{"compound": "tetragonal VTi3O8", "space_group": "P-4m2, no. 115", "system": "ε_[001] = -1.6%, uniaxial", "method": "PET-OMat-S (machine-learned potential)", "volume [Å3/atom]": 11.6}
{"compound": "hexagonal MoW4N5", "space_group": "P-6m2, no. 187", "system": "biaxial ε∥ = +1%, (0001) plane", "method": "SevenNet-0 (machine-learned potential)", "volume [Å3/atom]": 10.5}
{"compound": "Ge2Sb2Te5", "space_group": "Cm", "system": "+1.2% biaxial strain in the (100) plane", "method": "GGA-PBEsol", "volume [Å3/atom]": 30.3}
{"compound": "trigonal YGaN2", "space_group": "P3m1, no. 156", "method": "SevenNet-0+D3(BJ) (machine-learned potential)", "remark": "doubtful: it relaxed to a cell whose proportions differ from the given one's by over 8%", "volume [Å3/atom]": 15.1}
{"compound": "hexagonal Sn3Sc5", "space_group": "P63/mcm, no. 193", "method": "PW91", "volume [Å3/atom]": 23.7, "measured": "volume 22.85 Å³/atom (diffraction)"}
{"compound": "trigonal NbZrN2", "space_group": "P3m1, no. 156", "method": "r²SCAN", "volume [Å3/atom]": 11.4}
{"compound": "orthorhombic GeSi5", "space_group": "Pmma, no. 51", "system": "at a pressure of 4.5 GPa", "method": "AM05", "volume [Å3/atom]": 19.6}
{"compound": "tetragonal NbTeF2", "space_group": "P4/mmm, no. 123", "method": "r²SCAN", "volume [Å3/atom]": 22.4}